Formula, Symmetry, Case, Theory, Remark, Result, observed
ordered AlP0.5As0.5, "P3m1, trigonal", -, GFN1-xTB (tight binding), -, bulk modulus 69 GPa, -
HfTiSe2Te2, "P3m1, trigonal", "biaxially strained by -1.5% in the (0001) plane, cell otherwise fixed", rev-vdW-DF2, -, "density of states within about 0.2 eV of the Fermi level 0.311 states/eV per atom; energy relative to the unstrained cell 4.169 meV/atom; mean in-plane stress, positive in tension -1.764 GPa", -
alpha-tungsten, -, -, DFT-r2SCAN, -, "density of states within about 0.2 eV of the Fermi level 0.392 states/eV per atom; mean Fermi velocity 8.738 10⁵ m/s; Drude plasma energy (mean over directions) 7.652 eV; resistivity times mean free path, ρλ (mean over directions) 8.697 10⁻¹⁶ Ω m²", "plasma energy 7 eV (infrared surface-wave interferometry); W (Im-3m): product of resistivity and mean free path 10.1 10⁻¹⁶ Ω m² (film, by Fuchs' model, Fuchs-Sondheimer fit of resistivity against thickness)"
NaMoO2, "R-3m, rhombohedral", -, DFT-r2SCAN, -, formation energy -1.8 eV/atom, -
TaWO5, "Amm2, orthorhombic", -, DFT (LDA), doubtful: it includes the strain energy of another functional's geometry, formation energy -2.8 eV/atom, -
VNCl, "Cmmm, orthorhombic", -, DFT-PBE, -, lattice constant a 6.332 Å; lattice constant b 8.767 Å; lattice constant c 2.993 Å; density 4.014 g/cm³; mean distance to the nearest neighbour 2.065 Å; shortest distance from N to its first shell of neighbours 1.881 Å, -
K4HBr3, P4/mmm, -, SevenNet-0 (machine-learned potential), -, bulk modulus 13 GPa, -
H12CrAs4Cl2I, "C2/m, monoclinic", -, PET-OMat-S (machine-learned potential), doubtful: it relaxed to a cell whose proportions differ from the given one's by over 8%, lowest optical phonon at the zone centre (negative if imaginary) 25.43 cm⁻¹, -
LiTaF3, "R-3, rhombohedral", -, DFT-PBEsol, -, volume 11 Å³/atom, -
ordered Sc0.25Al0.75N, "Pm-3m, cubic", at p = 8 GPa, GW (G0W0 from PBE), -, calculated band gap 3.5 eV, -
AlVC2, "P3m1, trigonal", uniaxially strained by -2% along [0001], PET-OMat-S (machine-learned potential), -, volume 11 Å³/atom, -
TaVN2, "P-6m2, hexagonal", (0001) in-plane biaxial strain of +1%, PET-OMAD-S (machine-learned potential), -, "energy relative to the unstrained cell 3.858 meV/atom; mean in-plane stress, positive in tension 6.409 GPa", -
InOBr, Pmmn, +1.5% uniaxial strain along [010], HSE06@PBE, -, calculated band gap 3.0 eV, -
RuCoCuAl, "F-43m, cubic", -, DFT-r2SCAN, doubtful: it includes the strain energy of another functional's geometry, formation energy -0.1 eV/atom, -
Ni3Cu3Al2, "P-4m2, tetragonal", (110) in-plane biaxial strain of -1%, DFT-PBEsol, -, "density of states within about 0.2 eV of the Fermi level 0.338 states/eV per atom; energy relative to the unstrained cell 2.312 meV/atom; mean in-plane stress, positive in tension -3.265 GPa", -
Cs2CuAlCl6, "P-3m1, trigonal", -, PET-OMAD-S (machine-learned potential), -, lowest optical phonon at the zone centre (negative if imaginary) 18.70 cm⁻¹, -